In the lab, EuSe (Fm-3m) shows a volume of 29.66 Å³/atom (diffraction). Calculations on rock-salt europium selenide (space group No. 225) with vdW-DF-cx yield a mean atomic volume of 27.0 Å^3/atom. When CaO (Fm-3m) is measured, the volume is 13.92 Å³/atom (298 K, diffraction). With r2SCAN, we obtain for rock-salt calcium oxide (space group No. 225) a mean atomic volume of 13.8 Å^3/atom.